First-principles data

| Compound | Space group | Case | Method | Remark | Volume [Å³/atom] | lab value |
|---|---|---|---|---|---|---|
| Mo₂Fe₃Co₂Ni₃ | #6 | 1 + 1 superlattice | PBEsol | - | 11 | - |
| HfCu | #129 | - | PBEsol | - | 16 | - |
| SnGeO4 | Pmma | 2 + 2 superlattice | PBEsol | - | 12 | - |
| CoPdGe₂ | #26 | 1 + 1 superlattice | PBEsol | - | 14 | - |
| purple gold (AuAl₂) | - | - | r2SCAN | - | 18 | volume 18.00 Å³/atom (diffraction) |
| Au₃GaTe₄ | #121 | - | PBEsol | - | 29 | - |
| Pt2Al | I4/mmm | - | EAM (force field) | doubtful: it relaxed to a cell whose proportions differ from the given one's by over 8% | 15 | - |
| LiIr2Si | Fm-3m | - | r2SCAN+rVV10 | - | 12 | - |
| Cr₃Mo₃Si₂ | #155 | 1 + 1 superlattice | PBEsol | - | 13 | - |
| chalcopyrite ZnSiSb₂ | - | - | HSE06 | - | 28 | - |
| Ni₃Sn | #59 | - | MACE-MPA-0 (machine-learned potential) | - | 13 | Ni3Sn (Fm-3m): volume 13.37 Å³/atom (diffraction) |
| RbZnP | #194 | - | rMS-RPBEl | - | 28 | - |
| VWIr₄ | #13 | 2 + 2 superlattice | PET-OMAD-S (machine-learned potential) | - | 14 | - |
| LiCuAl2S4 | I-4 | - | PET-OMat-S (machine-learned potential) | - | 19 | - |
| Zr₂Sn₂S₅Se₂Te | #156 | 4 + 4 superlattice | rev-vdW-DF2 | - | 25 | - |
| InAl₂GaP₂Sb₂ | #1 | - | PET-OMat-S (machine-learned potential) | - | 26 | - |
| Zr₂Pd₄ZnGa | #164 | 1 + 1 superlattice | PBEsol | - | 17 | - |
| Sr₂MnZnO₂S₂ | #156 | - | LDA+U | - | 19 | - |
| wurtzite-derived Mg₂PN₃ | - | - | PBEsol | - | 11 | volume 10.87 Å³/atom (diffraction) |
| CrAs₂ | #194 | - | MACE-MPA-0 (machine-learned potential) | doubtful: it relaxed to a cell whose proportions differ from the given one's by over 8% | 17 | - |
| Hf₂V₄AsP | #12 | 2 + 2 superlattice | r2SCAN | - | 15 | - |
| Fe₂CoGa₄ | #139 | - | PET-OMat-S (machine-learned potential) | - | 13 | - |
| GdScCu4 | Pmma | 1 + 1 superlattice | HSE06 | - | 17 | - |
| cubic perovskite PbSnO₃ | - | - | SevenNet-l3i5 (machine-learned potential) | - | 14 | PbSnO3 (Fd-3m): volume 15.39 Å³/atom (diffraction) |